First-principles data

| Compound | Space group | System | experimental value | Functional | Remark | Result |
|---|---|---|---|---|---|---|
| WMoN2 | P3m1 | - | - | DFT-PBE | - | lattice constant a 2.935 Å; lattice constant c 6.352 Å; density 10.78 g/cm³; mean distance to the nearest neighbour 1.993 Å; shortest distance from W to its first shell of neighbours 1.986 Å; longest distance from W to its first shell of neighbours 2.078 Å |
| InTe | Fm-3m | - | a = 6.177 Å (298 K); InTe (tetragonal, I4/mcm): density 6.29 g/cm³ | DFT-PBE | - | lattice constant a 6.264 Å; density 6.551 g/cm³; mean distance to the nearest neighbour 3.132 Å |
| HfMn2 | P63/mmc, No. 194 | - | formation enthalpy -61 kJ/mol (give or take 0.021, by direct synthesis calorimetry) | DFT-PBEsol | doubtful: it includes the strain energy of another functional's geometry | energy of formation -0.30 eV per atom |
| α-Si3N4 | P31c | -3.6% biaxial strain in the (0001) plane | unstrained Si3N4 (P31c): optical gap 5.6 eV (powder, diffuse reflectance edge) | DFT-PBE | - | calculated band gap 5.25 eV |
| Al3B3N5P | P3m1, No. 156 | - | - | PBE+D3(BJ) | - | lowest optical phonon at the zone centre (negative if imaginary) 21.43 cm⁻¹; mean electronic relative permittivity 6.878; long-wavelength refractive index (mean over directions) 2.623 |
| NbWS2Se2 | Pm | -0.75% uniaxial strain along [010] | - | PBE+D3(BJ) | - | density of states within about 0.4 eV of the Fermi level 0.381 states/eV per atom; energy relative to the unstrained cell 0.704 meV/atom; uniaxial stress, positive in tension -1.361 GPa |
| WMo3S4Se4 | P3m1, No. 156 | (0001) biaxial strain, ε = +2.4% | - | PET-OMat-S+D3(BJ) (machine-learned potential) | - | volume 19.3 Å³ per atom |
| AuSb4 | Ccce, No. 68 | - | - | DFT (r2SCAN) | - | energy of formation 0.16 eV per atom |
| HfSSe | P2/m | +3% biaxial strain in the (100) plane | - | PBE+D3(BJ) | - | lowest optical phonon at the zone centre (negative if imaginary) 52.86 cm⁻¹ |
| Sb2STe2 | - | sheet, +1.5% equibiaxial in-plane strain | - | LAK | doubtful: the k-points may have missed a band edge, or a crossing of bands | electron affinity 5.21 eV |
| YNbMo4 | F-43m | - | - | DFT-PBEsol | - | lattice constant a 7.545 Å; density 8.747 g/cm³; mean distance to the nearest neighbour 2.817 Å |
| Ga2SeTe2 | - | sheet | - | DFT (LDA) | - | density of states within about 0.2 eV of the Fermi level 0.390 states/eV per atom |
| HfPtS4 | P2/m, No. 10 | (100) biaxial strain, ε = -2.4% | - | GW (G0W0 from PBE) | - | calculated smallest direct gap 1.516 eV |
| CrTi3MoN5 | I4mm, No. 107 | - | - | AM05 | not the ground state | density of states within about 0.2 eV of the Fermi level 0.445 states/eV per atom; spin polarisation near the Fermi level -3.23 %; largest spin moment on one atom 2.207 μB |
| Co2PtPd2Ni3 | Pmm2, No. 25 | - | - | PET-OMat-S (machine-learned potential) | - | lowest optical phonon at the zone centre (negative if imaginary) 102.0 cm⁻¹ |
| MgCdSn2O6 | R3, No. 146 | +4.5% strain along the [0001] axis, no transverse cell relaxation | - | DFT (r2SCAN) | - | calculated smallest direct gap 2.348 eV |